Simulation summary

| formula | symmetry | system | functional | remark | result | lab value |
|---|---|---|---|---|---|---|
| Hf4Ti3N7 | C2/m | -1% uniaxial strain along [010] | PET-OMAD-S (machine-learned potential) | - | volume 10.5 Å³/atom | - |
| Mg2TiGeO6 | No. 146 | uniaxial strain ε = +1.6% along [0001] | MACE-MPA-0 (machine-learned potential) | - | energy relative to the unstrained cell 1.811 meV/atom; uniaxial stress, positive in tension 3.524 GPa | - |
| Ruddlesden–Popper Ba3Zr2O7 | - | - | MACE-MPA-0 (machine-learned potential) | - | volume 16.7 Å³/atom | - |
| MgCdHf2O6 | R3 | - | GGA-PBEsol | - | hole mass (harmonic mean over directions) 1.488 m_e | - |
| Sn7ZnO8 (tin zinc oxide) | No. 8 | - | GGA-PBE | - | calculated smallest direct gap 0.503 eV | - |
| Zr4AlN3 | P63/mmc | - | PW91 | - | formation energy -1.65 eV/atom | - |
| BiSbTe3 | - | sheet, in-plane strain: +1.6%, biaxial | PET-OMAD-S (machine-learned potential) | - | energy relative to the unstrained cell 2.854 meV/atom; mean in-plane stress, positive in tension 0.881 N/m | - |
| tetragonal GeO2 | - | biaxially strained by -0.5% in the (001) plane | GGA-PBEsol | - | hole mass (harmonic mean over directions) 1.247 m_e; energy relative to the unstrained cell 0.683 meV/atom; mean in-plane stress, positive in tension -1.841 GPa | - |
| cubic HfO2 | Fm-3m | - | r²SCAN0 | - | calculated band gap 6.57 eV | HfO2 (phase not stated): band gap 5.8 eV (approximate value) |
| KHF2 | I4/mcm | +2.4% biaxial strain in the (110) plane | LDA | - | static dielectric constant 5.5 | - |
| MnS (manganese sulfide) | No. 194 | 5 GPa | GGA-PBE | - | volume 14.5 Å³/atom | MnS (F-43m) at ambient pressure: volume 21.95 Å³/atom (diffraction) |
| In4PAs2Sb | No. 25 | - | GFN1-xTB (tight binding) | - | volume 29.0 Å³/atom | - |
| Ga2Al4NAs5 | No. 156 | - | PET-OMAD-S (machine-learned potential) | - | bulk modulus 76 GPa | - |
| ordered Mo0.5W0.5S2 | No. 187 | biaxially strained by -1% in the (0001) plane | HSE | - | calculated smallest direct gap 2.153 eV | unstrained Mo0.5W0.5S2 (alloy, P63/mmc): smallest direct gap 1.86 eV (300 K, A exciton transition energy, exciton binding not added) |
| YSc2GaN4 (yttrium scandium gallium nitride) | No. 139 | - | GGA-PBEsol | - | calculated smallest direct gap 0.434 eV | - |
| GaSb (gallium antimonide) | - | - | GGA-PBE | without LO-TO splitting | highest zone-center phonon frequency 218 cm-1 | highest zone-centre phonon 225.6 cm⁻¹ (zinc blende, Raman scattering) |
| Al4TeSeS2 | No. 156 | - | PET-OMat-S+D3(BJ) (machine-learned potential) | - | formation energy -0.64 eV/atom | - |
| Mg3Cu5O8 (magnesium copper oxide) | No. 6 | - | GGA-PBE | - | density 4.528 g/cm³; mean distance to the nearest neighbour 1.955 Å; lattice constant a 7.554 Å; lattice constant b 3.276 Å; lattice constant c 7.693 Å; β of the conventional cell 92.59 ° | - |
| intermetallic Ag3Cu2NiAl2 | No. 38 | - | PET-OMat-S (machine-learned potential) | without LO-TO splitting | highest zone-center phonon frequency 270 cm-1 | - |
| CaBaHf2O6 (calcium barium hafnium oxide) | No. 38 | fixed CaPbHf2O6 cell | HSE06@PBE | - | calculated band gap 5.51 eV | - |
| ordered Hf0.5Zr0.5Se2 | No. 11 | - | GGA-PBEsol | - | mean distance from the Se site to its 2 nearest neighbours 2.698 Å | - |
| EuSrO2 (europium strontium oxide) | No. 6 | - | GGA-PBE | - | volume 16.9 Å³/atom | - |
| Ni3In2PBr | No. 160 | +2% biaxial (0001) strain at constant perpendicular cell length | PET-OMat-S (machine-learned potential) | - | energy relative to the unstrained cell 6.374 meV/atom; mean in-plane stress, positive in tension 2.764 GPa | - |
| ordered W0.8Mo0.2 | No. 166 | - | EAM (force field) | - | volume 15.9 Å³/atom | - |